We ran r²SCAN on NbMoC2 (Pmm2) and found that its lattice parameter a is 2.846 angstrom, its b lattice parameter is 2.984 angstrom, its length of lattice vector c is 5.162 angstrom, its crystal density is 8.061 g cm⁻³, its nearest-neighbor distance averaged over all atoms is 2.212 angstrom and its minimum first-shell coordination distance d_min of C is 2.188 angstrom.
We ran PET-OMat-S (machine-learned potential) on RbGeI3 (P21/m) and found that its enthalpy of formation is -0.92 eV atom⁻¹.
We ran PET-OMAD-S (machine-learned potential) on YScInN3 (Imm2) and found that its cell volume per atom is 12.7 Å³ per atom.
When MnFePtNi9 (P4mm) (+3.6% shear strain between [110] and [001]) is calculated with PBE, the nearest-neighbor distance averaged over all atoms is 2.486 angstrom, the minimum first-shell coordination distance d_min of Mn is 2.493 angstrom and the first-shell Mn bond distance (max.) is 2.569 angstrom.
When ordered Cs0.5K0.5Cl (R-3m) (+0.5% biaxial strain in the (0001) plane) is calculated with PBE, the cell volume per atom is 38.1 Å³ per atom.
We ran LDA on TiTaNbC3 (P-3m1) (P-3m1 order with 33% unlike pairs) and found that its average DOS within approximately ±0.4 eV of the Fermi level is 0.317 states/eV per atom.
We ran MACE-MPA-0 (machine-learned potential) on Ag2ZnO2 (P21/c) and found that its cell volume per atom is 15.1 Å³ per atom.
When TiVO4 (Cm) is calculated with r²SCAN, the magnetization M is 0.17 μB/atom.
We ran PBE on FeCoB2 (Pmn21) and found that its average DOS within approximately ±0.2 eV of the Fermi level is 0.603 states/eV per atom, its degree of spin polarisation around EF is -66.17 % and its highest spin moment of any atom is 1.253 μ_B.
We ran PBE on half-Heusler ScNiBi (F-43m) (-0.8% biaxial strain in the (001) plane) and found that its lowest zone-centre optic mode frequency (negative when imaginary) is 172.4 cm⁻¹.
We ran PBE on Fe3SnGe (R3m) (-0.75% biaxial strain in the (0001) plane) and found that its lattice parameter a is 5.144 angstrom, its length of lattice vector c is 19.40 angstrom, its crystal density is 8.040 g cm⁻³, its nearest-neighbor distance averaged over all atoms is 2.542 angstrom, its minimum first-shell coordination distance d_min of Sn is 2.581 angstrom and its first-shell Sn bond distance (max.) is 2.778 angstrom.
When Ba2FeSnO6 (P4/mmm) (-2.25% uniaxial strain along [001], other dimensions held) is calculated with PBEsol, the highest spin moment of any atom is 2.855 μ_B, the strain energy Es is 6.437 meV atom⁻¹ and the tension-positive uniaxial stress is -6.957 GPa.
When MgPtAgGa (F-43m) (at 4 GPa) is calculated with PET-OMAD-S (machine-learned potential), the cell volume per atom is 15.4 Å³ per atom.
We ran PBE+D3(BJ) on NbSn3S7Se (P3m1) and found that its enthalpy of formation is -0.45 eV atom⁻¹.
When KLi2AuO2 (P1) is calculated with PBE+D3 (remark: doubtful: it includes the strain energy of another functional's geometry), the enthalpy of formation is -1.20 eV atom⁻¹.
When Li5MoNAs2 (P4/mmm) is calculated with MACE-MPA-0 (machine-learned potential), the lowest zone-centre optic mode frequency (negative when imaginary) is -162.3 cm⁻¹.
We ran MACE-MPA-0+D3(BJ) (machine-learned potential) on ordered Sn0.5Ge0.25Si0.25O2 (C2) (-1.5% biaxial strain in the (001) plane, other dimensions held) and found that its strain energy Es is 0.560 meV atom⁻¹ and its average in-plane stress (σxx + σyy)/2 (tensile > 0) is -0.369 GPa.
When SnWO5 (Cc) (-1% uniaxial strain along [010]) is calculated with TPSS, the calculated Eg is 1.61 eV.
We ran WC+SOC on Co (Fm-3m) and found that its magnetization M is 1.61 μB/atom. Experimentally, it has a saturation moment per atom of 1.74 μB (fcc, saturation magnetization).
When stephanite (Ag5SbS4) (+1% biaxial strain in the (010) plane) is calculated with PBEsol, the cell volume per atom is 20.1 Å³ per atom. In the lab, unstrained Ag5SbS4 (Cmc21) shows a volume of 20.80 Å³/atom (diffraction).
We ran PET-MAD-S 1.6 (machine-learned potential) on InGaAlP3 (Cm) (+1% uniaxial strain along [010]) and found that its cell volume per atom is 22.1 Å³ per atom.
When ordered Hf0.4Zr0.6O2 (R-3m) is calculated with SevenNet-0+D3(BJ) (machine-learned potential), the VRH shear modulus G is 98.85 GPa, the isotropic Young's modulus in the Voigt–Reuss–Hill (VRH) scheme is 260.1 GPa, the elastic modulus C11 is 360.0 GPa, the elastic modulus C12 is 157.8 GPa, the elastic modulus C13 is 188.6 GPa and the elastic modulus C33 is 326.4 GPa.
We ran LDA on Sb4S3Te3 (C2/m) and found that its cell volume per atom is 27.9 Å³ per atom.
When TaP (P-6m2) is calculated with WC, the average DOS within approximately ±0.2 eV of the Fermi level is 0.148 states/eV per atom and the Fermi-surface average of vF is 4.145 10⁵ m/s.